Simulation summary

GGA-PBEsol predicts that InGa (Pm-3m) has a volume of 22 Å³/atom.

rVV10 gives WZnO₄ (I4₁/a, #88) a relative energy E_rel (reference: P2/c structure) of 114.9 meV per atom.

MACE-MPA-0 (machine-learned potential) predicts that L12 Al₃Hf has a polycrystalline shear modulus in the Voigt-Reuss-Hill approximation of 68.28 GPa, a polycrystalline Young's modulus (Hill) of 171.3 GPa, an elastic stiffness coefficient c11 of 182.6 GPa, an elastic stiffness coefficient c12 of 83.18 GPa, an elastic stiffness coefficient c44 of 84.44 GPa and a Poisson's ratio (Voigt–Reuss–Hill average) of 0.255.

r²SCAN predicts that Sn₄ZnCdO₁₀ (Amm2, #38) ((010) in-plane biaxial strain of +1%) has a calculated band gap of 1.3 eV.

Measurements on K2PdC2 (P-3m1) find an optical gap of 2.55 eV (at the absorption edge's inflection point, at an unstated temperature, by diffuse reflectance, on a powder). GGA-PBEsol predicts that K2PdC2 (P-3m1) (-0.75% biaxial strain in the (10-10) plane) has a calculated band gap of 1.3 eV.

r²SCAN gives NiCo₆Fe₂Si₃ (I4/mmm, #139) a magnetic moment of 1.2 Bohr magnetons per atom.

GGA-PBE gives CdP₂ (I4₁22, #98) a mh* (harmonic average over directions) of 0.544 m_e.

SevenNet-0 (machine-learned potential) predicts that GaTaCGe (P3m1) (-2% biaxial strain in the (0001) plane) (remark: doubtful: it relaxed to a cell whose proportions differ from the given one's by over 8%) has an E(ε) − E(0) of 4.480 meV per atom and an avg. in-plane stress (+ = tension) of -2.127 GPa.

GFN1-xTB (tight binding) gives Ge₉Si₂C₅ (Pm, #6) (external pressure of 4 GPa) a volume of 17 Å³/atom.

MACE-MPA-0 (machine-learned potential) gives Al₈EuBa (Cmmm, #65) a polycrystalline shear modulus in the Voigt-Reuss-Hill approximation of 28.41 GPa and a polycrystalline Young's modulus (Hill) of 72.90 GPa.

MACE-MPA-0 (machine-learned potential) predicts that YAg3Si2 (P6/mmm) has a bulk modulus K of 90 GPa.

PBE+U gives KCo4BiO7 (Cmc21) a formation energy per atom of -1.5 eV/atom.

GGA-PBE gives LaVO3 (Pm-3m) an electronic density of states near the Fermi level (within about 0.2 eV) of 0.555 states/eV per atom.

GGA-PBE gives Cr₃GeO₈ (Pmmm, #47) (in the Cr₃SiO₈ lattice) an electronic density of states near the Fermi level (within about 0.4 eV) of 0.306 states/eV per atom, a DOS spin polarization near EF of 99.04 % and a largest atomic spin magnetic moment of 1.737 μB.

r²SCAN predicts that SrAs₂O₆ (P-31m, #162) has a calculated direct band gap of 4.450 eV.

MACE-MPA-0 (machine-learned potential) gives SnGePb₆ (Amm2, #38) (remark: doubtful: it relaxed to a cell whose proportions differ from the given one's by over 8%) a bulk modulus K of 30 GPa.